{"compound": "rhombohedral TaAsCl", "space_group": "R3m, no. 160", "method": "rev-vdW-DF2", "volume [Å³/atom]": 20}
{"compound": "orthorhombic CsYZnTe3 (cesium yttrium zinc telluride)", "space_group": "Cmcm, no. 63", "method": "PET-MAD-S 1.6 (machine-learned potential)", "volume [Å³/atom]": 37, "observed": "volume 35.46 Å³/atom (153 K, diffraction)"}